Tl3PS4 (Pnma) by DFT-HSE06 → formation energy -0.48 eV/atom
orthorhombic silicon phosphide, on the r2SCAN+rVV10 structure by QSGW → computed band gap 2.31 eV [observed: band gap = 1.71 eV]
chalcopyrite ZnSnP2 (I-42d), on the r2SCAN structure by r2SCAN with spin-orbit coupling (remark: by independent particles and with the shift to HSE06's gap, at long wavelengths) → refractive index 3.14, birefringence 0.0217
BaMnF4 (Cmc21) by r2SCANh → spin moment of Mn 4.20 μB [observed: ordered moment = 4.8 μB (for Mn, neutron diffraction)]
strontium selenate (P21/c, No. 14) by PBE0 → lattice constant a 6.907 Å, lattice constant b 7.385 Å, lattice constant c 8.669 Å, cell angle β 126.74 degrees [observed: b = 7.34 Å (single crystal, single-crystal X-ray diffraction, on the paper's own axes)]
chalcopyrite silver aluminum telluride by BEEF-vdW → formation energy -0.35 eV/atom
B3Cr5 (I4/mcm, No. 140) by DFT-r2SCAN → formation energy -0.28 eV/atom [observed: formation enthalpy = -248.9 kJ/mol, or -0.3225 eV/atom (tetragonal, 298 K)]
copper(I) nitride (Pm-3m, No. 221) by HSE06+D3 → highest phonon at Γ with LO-TO splitting 722 cm⁻¹, LO phonon at Γ 722 cm⁻¹
tetragonal potassium azide (I4/mcm, No. 140) by DFT-HSE06 → volume 17.0 Å³/atom [observed: volume = 16.62 Å³/atom (diffraction)]
ZrI3 (Pmmn) by DFT-HSE06 → volume 45.9 Å³/atom [observed: ZrI3 (P63/mcm): volume = 37.78 Å³/atom (diffraction)]
HgSb4S8 (C2/c) by DFT-r2SCAN → static dielectric constant 30.6 [observed: static permittivity = 27 (livingstonite, in the basal plane, 295 K, at microwave frequency)]
gamma-indium monoselenide (R3m, No. 160) by HSE06+D3 → formation energy -0.60 eV/atom [observed: formation enthalpy = -118 kJ/mol (at 298 K)]
MnO4V2 (Fd-3m, No. 227) by DFT (LDA) (remark: in the listed cell's axes, as a mean over any domains of the calculated F-43m structure) → elastic constant C11 244 GPa, elastic constant C12 196 GPa, elastic constant C13 196 GPa, elastic constant C33 244 GPa, elastic constant C44 16.2 GPa, elastic constant C66 16.2 GPa
B6Ba2H4O13 (P21, No. 4) by MS2 → formation energy -2.32 eV/atom
ZnTe (F-43m) by BEEF-vdW → TO phonon at Γ 162 cm⁻¹ [observed: zone-centre TO phonon = 177 cm⁻¹ (sphalerite)]
Ruddlesden-Popper Sr2TiO4 (I4/mmm) by RPBE → volume 14.3 Å³/atom [observed: volume = 13.58 Å³/atom (diffraction)]